ordered In0.4Ga0.6As0.4Sb0.6 in R3m, No. 160, +1% (10-10) biaxial strain | PBEsol | calculated band gap 0.00 eV
germanium(IV) oxide in I-4, No. 82 | vdW-DF2 | E_form -1.64 eV per atom; vs expt.: GeO2 (hexagonal, P3121): formation enthalpy -132.58 kcal/mol (298 K, fluorine bomb calorimetry)
half-Heusler HfIrSb in F-43m, No. 216 | PBEsol (remark: doubtful) | static dielectric constant ε0 21.4
Mg6Se5S in P-62m | PET-OMAD-S (machine-learned potential) | G_VRH 34.53 GPa | Young's modulus (Voigt–Reuss–Hill average) 87.75 GPa | maximum zone-centre vibrational frequency of the computational cell 367.4 1/cm | MgSe–MgS mixing energy (P63/mmc endmembers as reference) 6.020 meV/atom | ν (Hill average) 0.271 | longitudinal sound velocity vl (polycrystalline) 5.243 km s⁻¹
SrAgCuGe2 in I-4m2, No. 119 | AM05 | density of electronic states g(E) within roughly 0.2 eV on either side of the Fermi level 0.317 states/eV per atom
Ce2N2Se in P-3m1, -3% biaxial strain in the (0001) plane | HSE06 | calculated minimum direct band gap 1.991 eV | strain energy 25.30 meV/atom | mean biaxial stress (tension positive) -7.965 GPa
ScAgGa in P-6m2, No. 187 | HSE06 | min. optical phonon freq. at Γ (imag. as negative) 93.53 1/cm
Ag3In in I4/mmm, No. 139 | r²SCAN | density of electronic states g(E) within roughly 0.2 eV on either side of the Fermi level 0.278 states/eV per atom | Fermi-surface average of vF 13.44 10⁵ m/s | direction-averaged Drude plasma frequency 8.732 eV | unscreened plasma energy in the basal plane 8.698 eV | intraband plasma frequency ωp (E ∥ c) 8.799 eV | orientation-averaged ρλ product 9.025 10⁻¹⁶ Ω m²
Ir2ZnAl in P4/mmm, No. 123 | PBEsol | min. optical phonon freq. at Γ (imag. as negative) 111.4 1/cm
La5YAu4Ag2 in I4mm, No. 107 | r²SCAN | calculated band gap 0.00 eV
Pb6ZnSe7 in I4/mmm | r²SCAN | ρ_calc 7.735 g/cm³ | average nearest-neighbor distance 2.817 Å | lattice constant a 4.344 Å | lattice parameter c 42.36 Å | avg. NN distance at the Zn site (6 neighbors) 2.879 Å
RbBrF2 in P63/mmc, +0.75% shear strain between [0001] and [1-100] | r²SCAN | average high-frequency dielectric constant 2.110 | static refractive index n(0) averaged over directions 1.453
caesium hexafluorohafnate in P-3m1, No. 164 | r²SCAN+D3(BJ)-ATM | atomic volume 19.2 Å3/atom; vs expt.: volume 19.65 Å³/atom (diffraction)
LiRh2In in Fm-3m, No. 225 | r²SCAN | E_form -0.34 eV per atom
Ba2NaAuO4 in P4/mmm | PBEsol (remark: doubtful) | hole effective mass (harmonic mean over directions) 1.166 m_e
La2LuScO6 in P2_1/c, No. 14 | PBE0 | calculated band gap 6.85 eV